Within LDA, a two-dimensional (2D) nanosheet of boron arsenide (BAs) (P6_3/mmc) (1 layer) is found to have an ionization energy of 5.16 eV. Within PBE, the (11-20) surface of wurtzite SiGe (P63mc) (5.9 Å film, hydrogen-capped) is found to have an ionization energy of 5.11 eV. Within HSE06@PBE, the SnGeSSe(11-20) surface (R3m) (6.0 Å film) is found to have an ionization energy of 5.25 eV. In experiments on the (110) surface of InP (F-43m), the ionisation energy is 5.85 eV ((110) face, photoemission). the zinc-blende indium phosphide(110) surface (F-43m) (8.4 Å film) was studied in r2SCAN, where its ionization energy equals 5.47 eV. Within r2SCAN, the ScIn2AlN4(010) surface (Cm) (3.4 Å film) is found to have an ionization energy of 4.87 eV. the ordered Mg0.5Zn0.5O(010) surface (Cm) (6.5 Å film) was studied in PBE+D3, where its ionization energy equals 5.77 eV. A sheet of WSeS (C2/m) (2 layers) was studied in r2SCAN+D3(BJ), where its ionization energy equals 5.27 eV. Within PBE, the Sn3Se2Te(100) surface (Immm) (4.4 Å film) is found to have an ionization energy of 4.37 eV. A (001) film of LiBr (about 14 Å thick, with Ag for the outermost Li) was studied in r2SCAN, where its ionization energy equals 5.03 eV. Within HSE06, the ordered InTe0.5S0.5(100) surface (Pmn2_1) (4.2 Å film) is found to have an ionization energy of 5.68 eV. Within WC, the ordered Sb2Se0.5Te2.5(010) surface (C2/m) (4.2 Å film) is found to have an ionization energy of 4.84 eV. Within r2SCAN, the CaCd2P2(11-20) surface (P-3m1) (6.4 Å film) is found to have an ionization energy of 4.62 eV.